NiCo2Fe [P4/mmm] was studied in phonons alone in PBEsol, with the spins held in order, at 300 K, where its electron-phonon resistivity ρ_e-ph at T = 300 K equals 2.17 μΩ cm and its electron mean free path due to electron-phonon scattering at 300 K equals 64.3 nm.
GeIrSe [P21/c] was studied in r2SCAN+rVV10, where its shear modulus equals 97 GPa and its Young's modulus equals 240 GPa.
Ti2ZrTl4O8 [C2/m] was studied in r2SCANh, where its electronic dielectric constant equals 4.63, its wavenumber of the lowest optical phonon at the Γ point equals -93 cm⁻¹ and its highest zone-centre vibrational frequency including the LO shift equals 677 cm⁻¹.
almandine (Al2Fe3Si3O12) was studied in r2SCAN+U, where its average volume per atom equals 9.6 Å³ per atom. When it is measured, the volume is 9.57 Å³/atom (293 K, diffraction).
Within r2SCAN+rVV10, AlCdMgBiTe2 [P3m1] is found to have a density ρ of 5.24 g/cm³, an E_hull (compound itself excluded from the hull) of 19 meV atom⁻¹ and a cohesive energy (E_coh) of 2.90 eV/atom.
The (001) face of LaSr2 [P4/nmm] was studied in r2SCAN, where its specific surface energy equals 0.36 J/m2.
Within r2SCAN+rVV10, GaCsTe2 [C2/m] is found to have a calculated minimum direct band gap of 2.12 eV.
Within r2SCAN, with independent particles, Hf4Pd5Sn4 [P-43m] is found to have an Im(ñ) of the film at 365 nm of 2.58 and a film refractive index at 365 nm of 3.13.
The (310) face of stannous selenide [P213] was studied in r2SCAN, where its specific surface energy equals 0.21 J/m2.
Within r2SCAN, ordered Hf0.25Ti0.75 [P63/mmc] is found to have a shear modulus of 53 GPa and a Young's modulus of 138 GPa.
Within r2SCAN+U, the (310) surface of SrNiCo2O6 [Cmcm] (no spin) is found to have a specific surface energy of 1.52 J/m2.
Within r2SCANh, PtTiSi [F-43m] is found to have a magnetic moment of 0.00 μ_B/atom.
IrCoSc2 [Fm-3m] was studied in r2SCAN, where its magnetic moment equals 0.00 μ_B/atom.
Pd7S8 [P-4] was studied in r2SCAN, where its magnetic moment equals 0.00 μ_B/atom.
δ-GaSe [P63mc] was studied in r2SCAN, where its r2SCAN electronic dielectric constant equals 6.82. Experiment gives GaSe (phase not stated) an electronic permittivity of 7.443 (high frequency).
Within Boltzmann equation in r2SCAN, LiBeAlO3 [R3m] (temperature: 300, grain: 20) is found to have a directionally averaged lattice thermal conductivity κ_L at 300 K from the r2SCAN phonon BTE of 29.26 W m-1 K-1, a lowest directional κ_L at 300 K (r2SCAN, phonon BTE) of 9.88 W m-1 K-1, a lattice thermal conductivity anisotropy ratio κ_max/κ_min at 300 K (BTE, r2SCAN) of 3.94, an average phonon broadening relative to mode frequency at 300 K from the BTE with the r2SCAN functional of 0.89 %, a r2SCAN BTE coherent share of κ_lat at 300 K of 1.15 % and a r²SCAN κ_l,avg at T = 300 K and grain size d = 20 nm of 14.4 W m-1 K-1.
vanadium monoboride [I41/amd] (spin-orbit: if heavy) was studied in r2SCAN with the coupling to phonons, where its Sommerfeld coefficient γ (r2SCAN, SOC-corrected where applicable) equals 1.90 mJ/(mol K²).
Within r2SCAN+rVV10, the (001) face of ordered CdSe1.5S0.5 [Pc] is found to have a specific surface energy of 0.45 J/m2.
Pd2H3 [R-3c] was studied in r2SCAN, where its magnetic moment equals 0.00 μ_B/atom.
monoclinic tungstia [P21/c] was studied in r2SCAN, where its static relative permittivity equals 70.5. Measurements on WO3 (P21/c) find a static permittivity of 300.
InYN2 [R-3m] (temperature: 600, bands: hse06, carriers: holes, doping: 19) was studied in AMSET without the carriers' screening of phonons (r2SCAN's bands fitted to HSE06's, with spin-orbit coupling), where its S (AMSET, p = 10¹⁹ cm⁻³, T = 600 K) equals 480 μV/K, its peak thermoelectric power factor (PF) for holes calculated with AMSET at 600 K equals 28.9 μW/(cm K²), its maximum p-type power factor along the best axis at 600 K from AMSET equals 33.8 μW/(cm K²), its p-type power factor anisotropy at 600 K (AMSET, best-axis peak over worst-axis value at the same doping) equals 1.7 and its p-type zT_max at 600 K for an assumed κ_lat equals 0.87.
Al2ZnGeSb4 [I-42m] (carriers: both) was studied in PBEsol, with HSE06's band energies, where its electron mobility along the highest-mobility axis (full matrix elements) equals 1200 cm²/Vs, its basal-plane electron mobility (tetragonal, trigonal or hexagonal crystal) equals 1000 cm²/Vs, its mobility of electrons along the unique axis c of a uniaxial crystal equals 1200 cm²/Vs, its electron weighted mobility μ_w (mobility × DOS mass^(3/2)) equals 290 cm²/Vs, its electron transport relaxation time τ_e equals 180 fs and its absolute value of the Seebeck coefficient S at n = 10¹⁸ cm⁻³ (n-type, same model) equals 350 μV/K.
Within r2SCAN, AlNiSi [P4/nmm] is found to have a minimum plasma energy over polarizations of 6.03 eV, an intermediate-to-maximum principal plasma frequency ratio of 1, a total solar absorptance of a smooth, flat surface of 35 %, a luminous transmittance in daylight (10 nm film) of 53 %, a −ε′/ε″ (800 nm) of 2.50 and a reflectance R at λ = 800 nm of 83 %.
Within r2SCAN+rVV10, the (11-1) surface of KTlMoO4 [C2/m] is found to have a specific surface energy of 0.33 J/m2.
Bi3K2RbS6 [P-3m1] was studied in HSE06, where its calculated minimum direct band gap equals 2.45 eV.
Al12Os4Pr3 [P63/mmc] was studied in r2SCAN, where its shear modulus equals 81 GPa and its Young's modulus equals 202 GPa.
The (100) face of ordered Ba0.5Ca0.5Tl3 [P4/mmm] was studied in r2SCAN, where its specific surface energy equals 0.38 J/m2.
The (11-20) face of Sn4O3F2 [R3] was studied in r2SCAN+rVV10 (remark: perhaps lowered by a distortion), where its specific surface energy equals 0.25 J/m2.
Within r2SCAN+U, NaCuO2 [Cmcm] is found to have an average volume per atom of 12.9 Å³ per atom. In experiments on NaCuO2 (C2/m), the volume is 11.45 Å³/atom (diffraction).
Within r2SCAN, La4BaO6 [Cmcm] is found to have a magnetic moment of 0.00 μ_B/atom.
CdZnInOF5 [Pna21] was studied in r2SCAN+rVV10, where its density ρ equals 5.85 g/cm³, its E_hull (compound itself excluded from the hull) equals 53 meV atom⁻¹ and its cohesive energy (E_coh) equals 3.89 eV/atom.
Within HSE06, FeYLiH6 [F-43m] is found to have a calculated minimum direct band gap of 4.03 eV.